Al3Ti(114) surface [I4/mmm, #139] was studied in DFT (r2SCAN), where its surface energy σ equals 1.76 J/m2.
Within DFT-PBEsol, orthorhombic MoCaO3 is found to have a bulk modulus of 188 GPa.
Within DFT (r2SCAN), K2CaI4 [Pbam] is found to have a mass per unit volume of 3.41 g/cm^3, an energy relative to competing phases of 0 meV atom⁻¹ and a cohesive energy of 3.04 eV atom⁻¹.
Within derived from the RPA on the spins' coupling (on r2SCAN+U's orbitals), Dy2NiMnO6 [P21/c] is found to have an EFM − E_AFM for the lowest antiparallel configuration (RPA) of -6 meV per magnetic atom.
InCa2SbO6 [R3, #146] was studied in DFT (r2SCAN), where its mass per unit volume equals 5.37 g/cm^3, its energy relative to competing phases equals 28 meV atom⁻¹ and its cohesive energy equals 5.03 eV atom⁻¹.
Ti2Si [P-62m, #189] was studied in DFT (r2SCAN), where its net magnetization equals 0.00 μB/atom.
In experiments on CdP2 (P43212), the band gap is 2.02 eV (single crystal, 293 K). β-CdP2 [P43212, #96] was studied in HSE06, with r2SCAN's spin-orbit correction, where its calculated cell absorber Eg equals 2.13 eV.
La3Te4 [I-43d] was studied in DFT (r2SCAN), where its formation enthalpy equals -1.86 eV atom⁻¹.